DFT results

- ScGaInP$_3$ (space group P6$_3$mc), lattice fixed to that of InGaAlP$_3$: DFT-HSE06 computed min. direct gap 1.927 eV
- Ni$_5$Ta (space group Cmmm): OFR2 (remark: doubtful: it includes the strain energy of another functional's geometry) formation energy from the elements -0.2 eV/atom
- SrAg2Se2 (space group P-3m1): vdW-DF2 electron band mass 0.07 m₀
- MgPdF$_6$ (space group R$\bar{3}$), lattice fixed to that of PdZnF$_6$: GW (G₀W₀@r2SCAN) computed band gap E$_g$ 5.5 eV
- ordered In$_{0.8}$Ga$_{0.2}$P$_{0.8}$Sb$_{0.2}$ (space group R3m): SevenNet-l3i5 (machine-learned potential) K$_0$ 55 GPa
- LuAsO$_4$ (space group I4$_1$/amd), under 6 GPa: DFT-r2SCAN (remark: doubtful: two programs disagree under PBEsol) unit-cell edge length a 6.857 Å, c 6.187 Å, ⟨d$_{NN}$⟩ 1.765 Å, average As-site bond length (4 nearest neighbors) 1.676 Å [expt.: LuAsO4 (I41/amd) at ambient pressure: a = 6.949, c = 6.227 Å (diffraction)]
- Au$_2$GeO$_3$ (space group Cc): DFT-PBEsol cell volume per atom 15 Å3/atom
- GaYSc$_2$N$_4$ (space group R3m): PET-OMat-S (machine-learned potential) (remark: without LO-TO splitting) highest phonon wavenumber at q = 0 (without LO–TO splitting) 622 cm^-1
- W$_2$V (space group I4/mmm), +1.5% [001]/[110] shear strain: DFT-r2SCAN ⟨d$_{NN}$⟩ 2.657 Å, minimum first-shell coordination distance d$_{min}$ of V 2.657 Å, maximum first-shell bond length around vanadium 2.696 Å
- scheelite-type VScO$_4$, under biaxial strain of -1% in the (110) plane: DFT-HSE06 computed band gap E$_g$ 3.8 eV [expt.: unstrained VScO4 (I41/amd): optical gap = 3.49 eV (77 K, lowest band of the luminescence excitation spectrum)]
- Ag$_2$Ba (space group P6/mmm): DFT-PBEsol elastic constant C$_{13}$ 25.89 GPa, elastic constant C$_{33}$ 38.74 GPa, elastic constant C$_{44}$ 18.83 GPa, Poisson's ratio ν$_H$ in the Hill approximation 0.315, v$_L$ (polycrystal) 2.962 km/s, aggregate shear-wave velocity V$_S$ 1.538 km/s
- InCsTe$_2$ (space group C2): DFT-PBEsol electron band mass 0.94 m₀
- Al$_2$Ga$_4$PSb$_5$ (space group P3m1): DFT-PBEsol G$_{VRH}$ 31.23 GPa, E$_{VRH}$ 79.03 GPa, elastic constant C$_{11}$ 101.4 GPa, elastic constant C$_{12}$ 38.83 GPa, elastic constant C$_{13}$ 26.02 GPa, elastic constant C$_{33}$ 120.3 GPa
- ordered Ta$_{0.5}$Nb$_{0.5}$W (space group Fm$\bar{3}$m): mBEEF formation energy from the elements -0.1 eV/atom
- BaPdH6 (space group R-3m), on the lattice of SrPdH6: PBEsol+SOC (remark: without LO-TO splitting) highest phonon wavenumber at q = 0 (without LO–TO splitting) 1979 cm^-1
- AlNiRuTa (space group P4mm): DFT-PBEsol θ$_D$^el 345.1 K
- Al$_2$MnV (space group F$\bar{4}$3m), uniaxial strain ε = -3% along [110]: DFT-HSE06 computed min. direct gap 0.590 eV, total energy per atom referenced to zero strain 3.541 meV per atom, uniaxial normal stress (compression negative) -3.233 GPa
- InMgCa (space group P4/nmm): DFT (LDA) cell volume per atom 26 Å3/atom
- In$_3$B$_3$As$_2$Sb$_4$ (space group P3m1): DFT-PBEsol computed band gap E$_g$ 0.0 eV
- AlZn$_2$AgSe$_4$ (space group I$\bar{4}$2m): DFT (LDA) formation energy from the elements -0.6 eV/atom
- Rb2CaCl2I2 (space group I4/mmm), +2% biaxial strain in the (001) plane, other dimensions held: DFT-r2SCAN ⟨d$_{NN}$⟩ 3.114 Å, minimum first-shell coordination distance d$_{min}$ of Ca 2.743 Å, maximum first-shell bond length around calcium 2.743 Å
- ordered Mo$_{0.5}$W$_{0.5}$Te$_2$ (space group Pmm2): vdW-DF3-opt2 highest Γ-point phonon frequency of the simulation cell 277.4 cm^-1
- TaW$_3$ (space group Ama2): DFT-PBEsol cell volume per atom 16 Å3/atom
- La3Hg2 (space group I4/mmm): HSEsol cell volume per atom 30 Å3/atom
- AuInSe2 (space group R3m): HLE17 N(E) within ~0.2 eV of E$_F$ 0.166 states/eV per atom, average Fermi velocity 2.137 10⁵ m/s
- Ag$_6$Sc$_2$MgCa$_3$ (space group I4mm): DFT-PBEsol formation energy from the elements -0.3 eV/atom
- RuN$_2$ (space group Pnnm), uniaxial strain ε = +4.5% along [001]: DFT-PBEsol (remark: doubtful: the average over energy may be far from the value at the Fermi level itself, and can even change the other way) N(E) within ~0.2 eV of E$_F$ 0.465 states/eV per atom
- AgB (space group R$\bar{3}$m): BEEF-vdW cell volume per atom 13 Å3/atom
- ordered Al$_{1.5}$Ga$_{0.5}$S$_{1.5}$Se$_{1.5}$ (space group R3): SevenNet-l3i5 (machine-learned potential) G$_{VRH}$ 31.47 GPa, E$_{VRH}$ 84.00 GPa, elastic constant C$_{11}$ 134.2 GPa, elastic constant C$_{12}$ 68.60 GPa, elastic constant C$_{13}$ 52.74 GPa, elastic constant C$_{33}$ 146.2 GPa
- Re$_9$CN$_2$ (space group P$\bar{6}$2m): PET-OMAD-S (machine-learned potential) aggregate shear-wave velocity V$_S$ 3.195 km/s, θ$_D$^el 461.3 K
- InPt$_2$Mg$_3$ (space group P4/mmm): DFT-HSE06 (remark: without LO-TO splitting) highest phonon wavenumber at q = 0 (without LO–TO splitting) 310 cm^-1
- Ga4NSb3 (space group Pmm2): r2SCAN+SOC cell volume per atom 24 Å3/atom